Calculated properties

- triclinic Cu$_{5}$In$_{2}$Al$_{3}$O$_{10}$ (P$\bar{1}$, #2): DFT-r2SCAN average volume per atom 11.3 Å3/atom
- orthorhombic ThTeBr2 (Cmc2_1): r²SCAN+rVV10 average volume per atom 32.5 Å3/atom
- rhombohedral NiGe$_{2}$Te$_{2}$Se$_{2}$ (R$\bar{3}$m, #166): DFT-r2SCAN average volume per atom 24.0 Å3/atom
- trigonal Ba$_{4}$Al$_{5}$ (P$\bar{3}$m1, #164): DFT-r2SCAN average volume per atom 31.9 Å3/atom
- hexagonal Zr$_{5}$Ga$_{4}$ (P6$_{3}$/mcm, #193): DFT-r2SCAN average volume per atom 19.4 Å3/atom
- Ca3SbO (Pm-3m): DFT-PBE average volume per atom 22.3 Å3/atom
- orthorhombic Pb$_{6}$O(BO$_{3}$)$_{3}$Br (Pbcm, #57): DFT-r2SCAN average volume per atom 17.3 Å3/atom
- orthorhombic BaNiGa$_{2}$ (Cmcm, #63): DFT-r2SCAN average volume per atom 21.9 Å3/atom
- rhombohedral V$_{2}$Mo$_{5}$S$_{13}$ (R3, #146): DFT-r2SCAN average volume per atom 18.0 Å3/atom
- tetragonal LaIr$_{2}$Al$_{2}$ (P4/nmm, #129): DFT-r2SCAN average volume per atom 18.9 Å3/atom
- hexagonal Zr$_{3}$Nb$_{2}$Ga$_{4}$ (P6$_{3}$/mcm, #193): DFT-r2SCAN average volume per atom 18.1 Å3/atom
- orthorhombic BaRh (Cmcm, #63): DFT-PBE average volume per atom 31.1 Å3/atom
- tetragonal Zr$_{2}$CuSb$_{3}$ (P$\bar{4}$m2, #115): DFT-r2SCAN average volume per atom 22.2 Å3/atom; vs observed: volume 22.51 Å³/atom (diffraction)
- FeB-type YPt (Pnma): r²SCAN+rVV10 average volume per atom 21.8 Å3/atom
- cubic MgNb$_{3}$O$_{3}$ (Pm$\bar{3}$m, #221): DFT-r2SCAN average volume per atom 11.8 Å3/atom
- orthorhombic La$_{2}$Pt$_{2}$InPbGe$_{2}$ (Immm, #71): DFT-r2SCAN average volume per atom 23.4 Å3/atom